Simulation summary

formula	symmetry	case	method	remark	result	experiment
ZrSiO₄ (zirconium(IV) silicate)	#141	-	HSE06	-	length of lattice vector a 6.617 Å; cell parameter along the c axis 5.965 Å	a = 6.604, c = 6.006 Å (zircon, natural, annealed 1 h at 1100 C in borate flux, X-ray powder diffraction)
inverse spinel ferrous orthotitanate	#74	-	r2SCAN	-	magnetic moment per atom 0.09 μ_B/atom	Fe2TiO4 (ulvöspinel, Fd-3m): saturation moment per atom = 0.029 μB (in a saturating field, approximate; weak net moment of a nominal antiferromagnet)
LiF (lithium fluoride)	#225	r2SCAN-optimized structure	r²SCAN with independent particles and r²SCAN's gap, at 589 nm	-	index of refraction (n) 1.41; Δn 0.000	refractive index = 1.39 (average index)
O₁₈Se₅Sr₂V₃	#62	-	PBEsol	-	ΔEf -1.73 eV atom⁻¹	-
YbPO₄ (ytterbium(III) phosphate)	#141	-	PBE	-	atomic volume 12.1 Å3/atom	volume = 11.52 Å³/atom (diffraction)
cadmoindite (cadmium thioindate)	-	-	revPBE	of the electrons alone, at long wavelengths	index of refraction (n) 2.69; Δn 0.000	refractive index = 2.55
NiWO₄ (nickel tungsten oxide)	#13	r2SCAN+U relaxed structure	r²SCAN+U with independent particles and HSE06's gap	-	optical permittivity ε_opt 5.19	-
β-K3AlF6	I4/m	-	vdW-DF3-opt2	-	ΔEf -3.33 eV atom⁻¹	K3AlF6 (I41/a): formation enthalpy = -3.45 eV/atom (298 K, thermochemical tables)